As measured, MgSiO3 (Pbca) has a volume of 10.41 Å³/atom (diffraction). PET-OMat-S (machine-learned potential) predicts that high-temperature clinoenstatite (MgSiO3) (C2/c) has a cell volume per atom of 11.2 A^3/atom.
optB88-vdW gives a neutral selenium-on-germanium antisite defect in a sheet of GeSb2Se4 (28 atoms per supercell) (remark: doubtful) an electron affinity of 4.67 eV.
DFT (PBEsol) predicts that a neutral nitrogen monovacancy in rhombohedral Ca2NI (R-3m, rhombohedral) (28 atoms per supercell) (remark: doubtful: the moment doesn't fit the electron count, so bands are partly filled on this k-mesh) has a net magnetic moment of the simulation cell (spin only) of 0.545 μB and a highest spin moment of any atom of 0.009 μB.
hybrid DFT (HSE06) predicts that the (100) surface of tetragonal yttrium oxytelluride (Y2O2Te) (I4/mmm, tetragonal) (3.9 Å thick layer) has a calculated min. direct gap of 2.032 eV.
hybrid DFT (HSE06) predicts that substitutional nitrogen on the oxygen site (4-fold site) in tetragonal Ba2ZrPbO6 (I4/m, tetragonal) (x_N = 8.33%) has a calculated maximum gap around the Fermi energy of 2.010 eV, a calculated occupied-unoccupied gap of 2.010 eV, a net magnetic moment of the simulation cell (spin only) of 1 μB and a highest spin moment of any atom of 0.590 μB.
PBE+D3(BJ) predicts that a sheet of In2SeS (P-3m1) (3 layers) (remark: doubtful) has an electron affinity of 4.87 eV.
DFT (PBE) gives the (111) surface of cubic cobalt metal (Co) (Fm-3m, cubic) (10.2 Å thick layer) a density of states within about 0.2 eV of the Fermi energy of 1.124 states/eV per atom, a spin polarisation in the vicinity of the Fermi level of -72.46 % and a highest spin moment of any atom of 1.786 μB.
SevenNet-0 (machine-learned potential) predicts that Cu substituting for Pt (next to 5 In and 3 Mg) in MgPt2In3 (R3m) (1 in 8) has a substitution energy of 1.43 eV.
DFT (PBE) gives a (010)-oriented orthorhombic PtNiGe2 surface (Pmc2_1, orthorhombic) (12.1 Å thick layer) an average nearest-neighbor distance of 2.420 Å, a film thickness measured between the outermost atomic centers of 10.69 Å and a shortest nearest-neighbor distance of 2.393 Å.
rVV10 predicts that a sheet of monoclinic SnGeSSe (Pm, monoclinic) (number of layers: 1) has a calculated min. direct gap of 1.375 eV.
HSE06+D3(BJ) gives a (010)-oriented orthorhombic In2GaAsSb2 surface (Imm2, orthorhombic) (13.3 Å thick layer) an ionization energy of 4.83 eV.
HSE06@PBE gives a (101) film of ZrO2 (about 15 Å thick) a calculated energy gap of 5.71 eV.
DFT (PBE) gives a (001)-oriented monoclinic KAgSiO3 surface (C2/c, monoclinic) (7.5 Å thick layer) (remark: doubtful: it includes the strain energy of another functional's geometry) an E_surf of 0.27 J/m^2.
DFT (PBEsol) gives the (101) surface of Fe2B (I4/mcm) (4.8 Å film) a net spin moment of 1.36 Bohr magnetons per atom.
GFN1-xTB (tight binding) predicts that monoclinic InGa3P2As2 (Pm, monoclinic) has an incompressibility of 66 GPa.
In experiments on bulk TiO2 (anatase, I41/amd), the smallest direct gap is 3.5 eV. DFT (LDA) gives the (001) surface of TiO2 (Pnma) (18.1 Å film) a calculated min. direct gap of 2.536 eV.
HSE06@PBE gives trigonal Cd2ZnSTe2 (P3m1, trigonal) a calculated energy gap of 1.02 eV.
DFT (r2SCAN) predicts that monoclinic Cd2As3I (C2/c, monoclinic) has a calculated maximum gap around the Fermi energy of 1.107 eV and a calculated occupied-unoccupied gap of 1.107 eV.
DFT (PBEsol) predicts that Sc3Al2N5 (Immm) has a directionally averaged hole effective mass (harmonic mean) of 0.411 m₀, a Voigt–Reuss–Hill shear modulus of 161.4 GPa, a Young's modulus (Voigt–Reuss–Hill average) of 391.5 GPa, a maximum zone-centre phonon frequency ω_max of the modelled cell of 704.3 cm^-1, a Hill-averaged Poisson ratio of 0.213 and a polycrystalline longitudinal sound velocity of 10.19 km s⁻¹.
DFT (r2SCAN) gives a (110)-oriented Heusler Co2MnSi surface (Fm-3m, cubic) (3.9 Å thick layer) a net spin moment of 1.45 Bohr magnetons per atom.
DFT (LDA) predicts that a (110) film of CoTi (about 8 Å thick, with Mn for the outermost Ti) has a density of states within about 0.2 eV of the Fermi energy of 0.762 states/eV per atom, a spin polarisation in the vicinity of the Fermi level of -7.95 % and a highest spin moment of any atom of 3.336 μB.
PBE+D3 predicts that substitutional germanium on the gallium site (site 4 of 4) in trigonal Ga2SeS (P3m1, trigonal) (1-in-16 replacement) (remark: doubtful: it includes the strain energy of another functional's geometry) has a substitution energy of 1.70 eV.
DFT (r2SCAN) gives orthorhombic CoPt2Ni (Pmmm, orthorhombic) a calculated energy gap of 0.00 eV.
DFT (PBEsol) gives the (010) surface of orthorhombic sodium nitrite (NaNO2) (Imm2, orthorhombic) (10.8 Å thick layer) an E_surf of 0.34 J/m^2.